Within GGA-PBE, a (010)-oriented surface of SiGe (Cm, #8) (3.9 Å film with H-terminated surfaces) is found to have a CBM depth below vacuum of 2.96 eV.
The (001) surface of monoclinic ZrO2 (P21/c) (5.2 Å film) was studied in GGA-PBEsol, where its CBM depth below vacuum equals 3.17 eV. Experiment gives ZrO2 (phase not stated) an electron affinity of 2.07 eV.
Within HSE03, a film, in (100) orientation, of CoMnF4 (t_film ≈ 10 Å, surface ∥ parent {110}_tet) (remark: not the ground state) is found to have a CBM depth below vacuum of 3.83 eV.
Within PBEsol+D3(BJ), a (11-20)-oriented surface of Ga2PAs (P3m1, #156) (d_slab = 7.8 Å) is found to have a CBM depth below vacuum of 3.77 eV.
A (11-20)-oriented surface of Pb2TeS (R-3m, #166) (d_slab = 4.4 Å) was studied in DFT-LDA, where its CBM depth below vacuum equals 3.73 eV.
Within HSE06@PBE, a (11-20)-oriented surface of Sn2GeSeTe2 (P3m1, #156) (d_slab = 4.3 Å) is found to have a CBM depth below vacuum of 3.67 eV.
A (11-20)-oriented surface of ZnCdS2 (R3m, #160) (d_slab = 9.9 Å) was studied in r²SCAN, where its CBM depth below vacuum equals 3.87 eV.
Within HSEsol, a (110)-oriented surface of NiPtK4H4 (P4/mmm, #123) (d_slab = 11.4 Å) (remark: doubtful: the step to a band edge, which was taken from another method's bands, may not hold here) is found to have a CBM depth below vacuum of 1.86 eV.
Within revTPSS, a 2D sheet of beta-InSe (P63/mmc, #194) (thickness of 2 layers) is found to have a CBM depth below vacuum of 4.53 eV. When InSe (layered, R3m) is measured, the electron affinity is 4.45 eV (few layers).
The (11-20) surface of YAlO3 (R-3c) (8.0 Å film) was studied in PBE0@PBE, where its CBM depth below vacuum equals 1.80 eV.
Within optB86b-vdW, a (001)-oriented surface of GeSi2 (C2/m, #12) (10.1 Å film with H-terminated surfaces) is found to have a CBM depth below vacuum of 3.77 eV.
A (11-20)-oriented surface of TiSiC2 (P3m1, #156) (d_slab = 9.7 Å) was studied in r²SCAN, where its CBM depth below vacuum equals 3.21 eV.
Within DFT-LDA, a (010)-oriented surface of thenardite (Na2SO4) (d_slab = 4.9 Å) is found to have a CBM depth below vacuum of 1.88 eV.
Within BLYP, a (100)-oriented surface of B3N2As (Imm2, #44) (d_slab = 8.6 Å) is found to have a CBM depth below vacuum of 3.83 eV.
A (11-20)-oriented surface of Zn3Cd2S4Se (R3m, #160) (d_slab = 6.0 Å) was studied in GGA-PBE, where its CBM depth below vacuum equals 3.95 eV.
Within revPBE, the (11-20) surface of AlBAsSb (R3m) (3.9 Å film) is found to have a CBM depth below vacuum of 3.89 eV.